Computed values

Formula & Space group & System & Theory & Result & experiment \\
\hline
Be2ZnCdTe4 & Pc & - & HSE06 & mass density 5.487 g/cc; mean nearest-neighbor separation 2.516 Å; lattice parameter a 6.947 Å; cell length b 7.263 Å; lattice constant c 10.95 Å; conventional unit-cell parameter β 129.3 degrees & - \\
Ba1 Cu2 O3 Se1 Ti1 & P1 & - & r²SCAN & mass density 5.288 g/cc; mean nearest-neighbor separation 2.000 Å; lattice parameter a 4.993 Å; cell length b 5.089 Å; lattice constant c 6.309 Å; mean distance d_avg of the 3 nearest atoms from the O site 2.106 Å & - \\
Ag3 Cu2 & Immm & - & r²SCAN & mass density 9.972 g/cc; mean nearest-neighbor separation 2.704 Å; lattice parameter a 2.843 Å; cell length b 3.658 Å; lattice constant c 14.43 Å; mean distance d_avg of the 12 nearest atoms from the Cu site 2.761 Å & - \\
Cd1 Co4 Ge4 In1 & C2/m & - & r²SCAN & mass density 8.362 g/cc; mean nearest-neighbor separation 2.368 Å; lattice parameter a 11.92 Å; cell length b 4.307 Å; lattice constant c 7.478 Å; conventional unit-cell parameter β 128.8 degrees & - \\
Ca1 In1 Zn2 & P4/mmm & - & r²SCAN & mass density 5.534 g/cc; mean nearest-neighbor separation 3.075 Å; lattice parameter a 4.555 Å; lattice constant c 4.131 Å; mean distance d_avg of the 12 nearest atoms from the Zn site 3.123 Å & - \\
wakefieldite (YVO4) & - & - & r²SCAN & mass density 4.229 g/cc; mean nearest-neighbor separation 1.810 Å; lattice parameter a 7.131 Å; lattice constant c 6.296 Å; Y–neighbour distance averaged over the 8 closest atoms 2.370 Å & density 4.22 g/cm³ (298 K), a = 7.1, c = 6.28 Å (powder XRD) \\
ordered In0.5Ga0.5S & Cm & - & rev-vdW-DF2 & mass density 4.660 g/cc; mean nearest-neighbor separation 2.420 Å; lattice parameter a 10.98 Å; cell length b 3.784 Å; lattice constant c 4.559 Å; conventional unit-cell parameter β 110.7 degrees & - \\
Co3 Ni8 Pd1 & C2/m & - & r²SCAN & mass density 9.474 g/cc; mean nearest-neighbor separation 2.460 Å; lattice parameter a 7.059 Å; cell length b 7.036 Å; lattice constant c 5.598 Å; conventional unit-cell parameter β 108.4 degrees & - \\
stannite Cu2CdGeTe4 & - & - & r²SCAN & mass density 5.958 g/cc; mean nearest-neighbor separation 2.614 Å; lattice parameter a 6.182 Å; lattice constant c 12.00 Å; mean distance d_avg of the 4 nearest atoms from the Cd site 2.840 Å & density 6.05 g/cm³ (tetragonal), a = 6.114 Å (tetragonal, XRD) \\
LuRu2Ga2B & P4/mmm & - & r²SCAN & mass density 9.561 g/cc; mean nearest-neighbor separation 2.285 Å; lattice parameter a 4.145 Å; lattice constant c 5.331 Å; mean distance d_avg of the 2 nearest atoms from the Lu site 2.665 Å & - \\
Cu3 O6 Sc1 Y2 & C2/m & - & HSE06 & mass density 4.881 g/cc; mean nearest-neighbor separation 1.924 Å; lattice parameter a 5.931 Å; cell length b 10.27 Å; lattice constant c 6.023 Å; conventional unit-cell parameter β 109.2 degrees & - \\
L21 TiCu2Al & - & -1.5% uniaxial strain along [110] & r²SCAN & mass density 6.302 g/cc; mean nearest-neighbor separation 2.575 Å; min. Cu–1NN distance 2.574 Å; largest Cu–ligand distance in the first coordination shell 2.597 Å; average strain perpendicular to the loading direction 0.511 % & - \\
LiInZrSe3 & P21/m & - & r²SCAN & mass density 4.914 g/cc; mean nearest-neighbor separation 2.676 Å; lattice parameter a 8.784 Å; cell length b 3.934 Å; lattice constant c 9.171 Å; conventional unit-cell parameter β 106.4 degrees & - \\
Al1 Cu1 Rh1 Ti1 & F-43m & - & r²SCAN & mass density 7.250 g/cc; mean nearest-neighbor separation 2.618 Å; lattice parameter a 6.046 Å; mean distance d_avg of the 8 nearest atoms from the Al site 2.618 Å & - \\
C1 Ge1 Si10 & Cm & - & r²SCAN & mass density 2.735 g/cc; mean nearest-neighbor separation 2.209 Å; lattice parameter a 19.42 Å; cell length b 3.734 Å; lattice constant c 6.490 Å; conventional unit-cell parameter β 109.4 degrees & - \\
Ga1 Hf1 Ta1 Zn1 & I-4m2 & - & r²SCAN & mass density 12.21 g/cc; mean nearest-neighbor separation 2.858 Å; lattice parameter a 4.120 Å; lattice constant c 7.924 Å; mean distance d_avg of the 12 nearest atoms from the Ta site 2.876 Å & - \\